Hf3ScTi4P4 (I4mm) by r²SCAN -> volume 16.1 Å³ per atom
GaAl2P3 (Imm2) by PET-MAD-S 1.6 (machine-learned potential) -> volume 20.4 Å³ per atom
Ca2WSeO8 (I-4) by LDA -> volume 11.9 Å³ per atom
Zn3In2O6 (R3m) by PBEsol+D3 -> volume 12.7 Å³ per atom
MnRh2Al3 (P4/mmm) by LDA -> volume 12.5 Å³ per atom
half-Heusler TiPtGe (F-43m) by PBEsol -> volume 17.3 Å³ per atom
TiAg2Ga (P63/mmc) by HSE06 -> volume 17.3 Å³ per atom
KLaO2 (R-3m), at 2.5 GPa by r²SCAN -> volume 17.9 Å³ per atom; vs observed: KLaO2 (R-3m) at ambient pressure: volume = 18.49 Å³/atom (diffraction)
SnTaNbO6 (Cm), biaxial ε_∥ = +1%, (001) plane by r²SCAN -> volume 14.9 Å³ per atom
MgYCo4 (F-43m) by PET-OMat-S (machine-learned potential) -> volume 14.4 Å³ per atom
Mn4Fe3Ni (Fmm2) by r²SCAN -> volume 10.2 Å³ per atom
SrZn5 (P6/mmm) by HSE06 -> volume 19.1 Å³ per atom; vs observed: SrZn5 (Pnma): volume = 19.59 Å³/atom (diffraction)